{"formula": "Ba2UN3", "sg": "Cmme", "case": "gap: own, wavelength: 193, period: 100, width: 30, height: 150", "xc": "Meep, on r2SCAN", "wire-grid extinction ratio at 193 nm [dB]": 33.7, "wire-grid transmittance at 193 nm [%]": 28}
{"formula": "chalcopyrite copper thiogallate", "expt.": "thermal conductivity = 9.3 W/(m K) (295 K)", "xc": "Boltzmann equation in r2SCAN", "share of the lattice thermal conductivity that is tunnelling between modes at 300 K by the Boltzmann equation in r2SCAN [%]": 1.52, "ratio of the best direction's lattice thermal conductivity to the worst's at 300 K by the Boltzmann equation in r2SCAN": 1.13, "lattice thermal conductivity in its worst direction at 300 K by the Boltzmann equation in r2SCAN [W/(m K)]": 10.66, "mean width of the phonons, as a share of their frequency, at 300 K by the Boltzmann equation in r2SCAN [%]": 2.78, "mean lattice thermal conductivity in r2SCAN at 300 K [W/(m K)]": 11.11}
{"formula": "triclinic CaRuO4", "sg": "P-1, #2", "xc": "DFT (r2SCAN)", "free path beyond which half of the heat is carried at 300 K by the Boltzmann equation in r2SCAN [nm]": 12.4, "share of the heat-carrying phonons' scattering that is by four-phonon collisions at 300 K by the Boltzmann equation in r2SCAN [%]": 6.0}
{"formula": "orthorhombic LaSnGe", "sg": "Cmcm, #63", "xc": "DFT (r2SCAN)", "ratio of the second-greatest to the greatest of the three principal plasma energies": 0.78, "share of sunlight that a flat surface absorbs [%]": 46, "transmittance of daylight through a film 10 nm thick [%]": 32, "plasmonic quality −ε1/ε2 at 633 nm": 0.00, "reflectance at 633 nm [%]": 51, "contrast of the reflectance between polarisations at 633 nm [points]": 18}
{"formula": "trigonal zirconium(IV) molybdate", "sg": "P-31c, #163", "xc": "r2SCAN+rVV10", "formation energy [eV/atom]": -2.54}
{"formula": "orthorhombic Hf2B3", "sg": "Cmcm, #63", "xc": "phonons alone in PBEsol, at 300 K", "mean free path of electrons at 300 K [nm]": 10.2}
{"formula": "orthorhombic Mg2CdSe3", "sg": "Cmc2_1, #36", "case": "carriers: holes", "xc": "full matrix elements in PBEsol, on HSE06's bands", "hole mobility from full matrix elements [cm²/(V s)]": 20}
{"formula": "Mg2HgS3", "sg": "Fdd2", "xc": "r2SCAN+rVV10", "formation energy [eV/atom]": -1.16}
{"formula": "Cd3InO4", "sg": "I-42m", "xc": "DFT (r2SCAN)", "phonon-limited resistivity at 300 K along the best direction in r2SCAN, with any correction for spin-orbit coupling [μΩ cm]": 17.33}
{"formula": "monoclinic Sr2Ag2ZrS5", "sg": "C2/m, #12", "xc": "r2SCAN, without spin-orbit coupling, at 300 K", "density-of-states mass of the electrons [mₑ]": 0.85, "density-of-states mass of the holes [mₑ]": 0.76}
{"formula": "tetragonal LiNpSb2", "sg": "P4/nmm, #129", "xc": "r2SCAN, with independent particles", "film's extinction coefficient k at 248 nm": 2.23, "film's refractive index n at 248 nm": 2.06}
{"formula": "In2CTe", "sg": "I-42d", "xc": "DFT (r2SCAN)", "lattice thermal conductivity along a at 300 K by the Boltzmann equation in r2SCAN [W/(m K)]": 7.54, "lattice thermal conductivity along b at 300 K by the Boltzmann equation in r2SCAN [W/(m K)]": 7.54, "lattice thermal conductivity along c at 300 K by the Boltzmann equation in r2SCAN [W/(m K)]": 7.24, "free path beyond which half of the heat is carried at 300 K by the Boltzmann equation in r2SCAN [nm]": 120.9, "mean lattice thermal conductivity with one isotope of each element at 300 K by the Boltzmann equation in r2SCAN [W/(m K)]": 7.53, "share of the heat-carrying phonons' scattering that is by four-phonon collisions at 300 K by the Boltzmann equation in r2SCAN [%]": 8.4}
{"formula": "cubic PrRh3B", "sg": "Pm-3m, #221", "xc": "DFT (r2SCAN)", "bulk modulus [GPa]": 182}
{"formula": "(101)-oriented tetragonal ZnIn2SnP4 surface", "sg": "I-42m, #121", "xc": "DFT (r2SCAN)", "surface energy [J/m2]": 0.84}
{"formula": "Pd4Au3", "sg": "Immm", "case": "(017) surface", "xc": "DFT (r2SCAN)", "surface energy [J/m2]": 1.28}
{"formula": "trigonal Ca2VO3", "sg": "P-3m1, #164", "xc": "DFT (r2SCAN)", "remark": "without LO-TO splitting", "highest zone-center phonon [cm-1]": 512}
{"formula": "Tl6TeS2", "sg": "P31m", "xc": "DFT (r2SCAN)", "electronic permittivity": 12.85}
{"formula": "tetragonal SrZnSbF", "sg": "P4/nmm, #129", "xc": "DFT (r2SCAN)", "lattice thermal conductivity in its best direction at 300 K by the Boltzmann equation in r2SCAN [W/(m K)]": 3.16}
{"formula": "rhombohedral zinc orthogermanate", "sg": "R-3, #148", "case": "gap: own, wavelength: 589, thickness: 500", "xc": "r2SCAN with independent particles and HSE06's gap, at 589 nm", "refractive index at 589 nm, if that lies below the direct gap": 1.77, "birefringence at 589 nm, if that lies below the direct gap": 0.024}
{"formula": "Ca2AuZn2P3", "sg": "P63/mmc", "xc": "DFT (r2SCAN)", "highest vibration at Γ, without the longitudinal shift [cm⁻¹]": 311, "lowest optical vibration [cm⁻¹]": 33, "frequency of Ca in step with its own copies [cm⁻¹]": 170.7}
{"formula": "orthorhombic BaSn2S5", "sg": "Pccn, #56", "expt.": "volume = 25.21 Å³/atom (293 K, diffraction)", "xc": "DFT (r2SCAN)", "volume [Å³/atom]": 26.0}
{"formula": "tetragonal NaAg4Ga2", "sg": "I4/mmm, #139", "xc": "DFT (r2SCAN)", "volume [Å³/atom]": 18.2}
{"formula": "rhombohedral SrBiFeTiO6", "sg": "R3, #146", "xc": "Boltzmann equation in r2SCAN+U", "share of the lattice thermal conductivity that is tunnelling between modes at 300 K by the Boltzmann equation in r2SCAN+U [%]": 18.87, "mean width of the phonons, as a share of their frequency, at 300 K by the Boltzmann equation in r2SCAN+U [%]": 3.97}
{"formula": "hexagonal NaNbSe2", "sg": "P6_3/mmc, #194", "xc": "r2SCAN+rVV10", "magnetic moment [μB/atom]": 0.00}